{"formula": "D022 Pd₃V", "case": "+1% biaxial strain in the (001) plane", "xc": "AM05+SOC", "DOS near E_F (about ±0.2 eV) [states/eV per atom]": 0.874, "max. atomic spin moment m_s [μB]": 0.454, "largest magnitude of the atomic orbital moment μ_L [μB]": 0.008}
{"formula": "O₄SiSn", "sg": "No. 65", "case": "+2% biaxial strain in the (010) plane", "xc": "WC", "E_strain [meV atom⁻¹]": 16.82, "average in-plane stress (tensile positive) [GPa]": 12.63}
{"formula": "Sr2Ir2GaGe", "sg": "P4mm", "xc": "optB88-vdW", "remark": "without LO-TO splitting", "ω_max(Γ) [cm-1]": 214}
{"formula": "BiI₆In₂Na", "sg": "No. 146", "xc": "r2SCAN", "E_form [eV/atom]": -0.83}
{"formula": "As₂KMg₂Na", "sg": "No. 99", "xc": "LDA", "elastic stiffness c33 [GPa]": 53.18, "elastic stiffness c44 [GPa]": 9.14, "Poisson's ratio ν_H in the Hill approximation": 0.294, "longitudinal wave velocity of the polycrystalline aggregate [km/s]": 4.363, "v_t (polycrystal) [km/s]": 2.358, "elastic-constant Debye temperature T_D [K]": 272.7}
{"formula": "Au₂Hf", "sg": "No. 139", "xc": "optB88-vdW", "volume [A^3/atom]": 18.6}
{"formula": "CdCu₂S₂Se₂Si", "sg": "No. 42", "case": "at 0.5 GPa", "xc": "HSE06", "maximum distance from Cd to its first-shell neighbors [angstrom]": 2.627, "ΔV/V_0 [%]": -0.731}
{"formula": "zinc-blende SiGe", "sg": "F-43m", "xc": "vdW-DF3-opt2", "volume [A^3/atom]": 21.5}
{"formula": "Au₄Pt₂Rh₃", "sg": "No. 42", "xc": "SCAN", "remark": "doubtful: it includes the strain energy of another functional's geometry", "E_form [eV/atom]": 0.15}
{"formula": "alpha-NbPd₃", "case": "-1.5% biaxial strain in the (110) plane", "measured": "unstrained NbPd3 (I4/mmm): volume 15.01 Å³/atom (diffraction)", "xc": "optB86b-vdW", "volume [A^3/atom]": 15.1}
{"formula": "Ag₃BiMg₂O₆", "sg": "No. 12", "xc": "MACE-MPA-0 (machine-learned potential)", "E_form [eV/atom]": -1.39}
{"formula": "La3CSb", "sg": "Pm-3m", "xc": "PBEsol", "bulk modulus B_0 [GPa]": 69}
{"formula": "MgHfN2", "sg": "R-3m", "case": "-1% uniaxial strain along [0001]", "xc": "r2SCAN", "a-axis length [angstrom]": 3.177, "c [angstrom]": 15.15, "mass density [g/cc]": 8.682, "average nearest-neighbor distance ⟨d_NN⟩ [angstrom]": 2.209, "shortest Hf nearest-neighbour distance [angstrom]": 2.191, "maximum distance from Hf to its first-shell neighbors [angstrom]": 2.191}
{"formula": "Ge4Si3C", "sg": "P3m1", "xc": "HSE12", "calculated band gap [eV]": 0.00}
{"formula": "Al₉CuMo₂", "sg": "No. 149", "xc": "MS-PBEl", "E_form [eV/atom]": -0.18}
{"formula": "BrF₃PdRbTl", "sg": "No. 6", "xc": "SevenNet-l3i5 (machine-learned potential)", "bulk modulus B_0 [GPa]": 13}
{"formula": "AlCo₃Ga₂", "sg": "No. 123", "xc": "PBEsol", "elastic stiffness c33 [GPa]": 275.0, "elastic stiffness c44 [GPa]": 132.6, "Poisson's ratio ν_H in the Hill approximation": 0.299, "longitudinal wave velocity of the polycrystalline aggregate [km/s]": 6.213, "v_t (polycrystal) [km/s]": 3.324, "elastic-constant Debye temperature T_D [K]": 491.4}
{"formula": "S₃Sb₄SeTe₂", "sg": "No. 160", "case": "+1.8% shear strain between [11-20] and [1-100]", "xc": "PET-MAD-S 1.6+D3(BJ) (machine-learned potential)", "E_strain [meV atom⁻¹]": 0.775, "stress in shear [GPa]": 0.496}
{"formula": "LiMg₂Zr", "sg": "No. 123", "xc": "PBEsol", "elastic-constant Debye temperature T_D [K]": 321.9}
{"formula": "MnNiTaTi", "sg": "No. 216", "case": "+1% biaxial strain in the (001) plane", "xc": "HSE06", "volume [A^3/atom]": 13.7}
{"formula": "CuHf₂Ru", "sg": "No. 225", "case": "+1.6% uniaxial strain along [110], other dimensions held", "xc": "r2SCAN", "DOS near E_F (about ±0.2 eV) [states/eV per atom]": 0.682, "avg. Fermi velocity v_F [10⁵ m/s]": 3.781, "E_strain [meV atom⁻¹]": 3.248, "longitudinal stress in uniaxial tension (+) or compression (−) [GPa]": 3.784}
{"formula": "Ru3GeSi2", "sg": "P4/mmm", "xc": "PBEsol", "DOS near E_F (about ±0.2 eV) [states/eV per atom]": 0.143, "G_H [GPa]": 104.9, "Young's modulus (Voigt–Reuss–Hill average) [GPa]": 277.7, "elastic stiffness c11 [GPa]": 500.2, "elastic stiffness c12 [GPa]": 142.3, "elastic stiffness c13 [GPa]": 149.1}
{"formula": "Sn6SiO8", "sg": "F-43m", "xc": "r²SCAN+rVV10", "remark": "doubtful", "hole effective mass m_h* harmonically averaged over directions [mₑ]": 1.468}
{"formula": "In3Al4Sb7", "sg": "R3m", "xc": "r2SCAN", "hole effective mass m_h* harmonically averaged over directions [mₑ]": 0.141}